DFT results

2H-SiC (P63mc), at 15 GPa; MEAM (force field); cell volume per atom 10 Å³/atom; vs lab value: SiC (P63mc) at ambient pressure: volume 10.34 Å³/atom (diffraction)
MnNiW2O8 (C2/m); PBE+U; cell volume per atom 14 Å³/atom
rock-salt ZrN (Fm-3m), +3% biaxial strain in the (110) plane; GGA-PBEsol; cell volume per atom 12 Å³/atom; vs lab value: unstrained ZrN (Fm-3m): volume 11.99 Å³/atom (diffraction)
PbSbAsO6 (P312), +2.4% biaxial strain in the (0001) plane; PET-OMAD-S (machine-learned potential); cell volume per atom 14 Å³/atom
RuIrNi2Si8 (P4/mmm); PET-OMat-S (machine-learned potential); cell volume per atom 14 Å³/atom
B2 TiFe, +3.6% biaxial strain in the (001) plane; AM05; cell volume per atom 13 Å³/atom; vs lab value: unstrained TiFe (Pm-3m): volume 13.18 Å³/atom (diffraction)
WGeSi (Pm); GGA-PBE; cell volume per atom 15 Å³/atom
NaLaHf2O6 (Amm2); vdW-DF-cx; cell volume per atom 14 Å³/atom
Ru2Ge (P6_3/mmc), at 4.5 GPa; GGA-PBEsol; cell volume per atom 13 Å³/atom
NbVN2 (Pmm2); MACE-MPA-0 (machine-learned potential); cell volume per atom 10 Å³/atom
In3GaSe4 (Cmmm), +3% uniaxial strain along [001]; r²SCAN; cell volume per atom 25 Å³/atom
ordered Sn0.25Ge0.75 (P-6m2), -2% biaxial strain in the (0001) plane; r²SCAN; cell volume per atom 25 Å³/atom
Co2PtNiSi4 (Pm), -3% biaxial strain in the (001) plane; GFN1-xTB (tight binding) (remark: doubtful: it relaxed to a cell whose proportions differ from the given one's by over 8%); cell volume per atom 13 Å³/atom
Mo4S3Se3Te2 (P3m1); PBE+D3(BJ); cell volume per atom 20 Å³/atom
Li3AgCl3Br (I4mm); PBE+D3; cell volume per atom 19 Å³/atom
CsKAgInCl6 (I-4m2); GGA-PBEsol; cell volume per atom 28 Å³/atom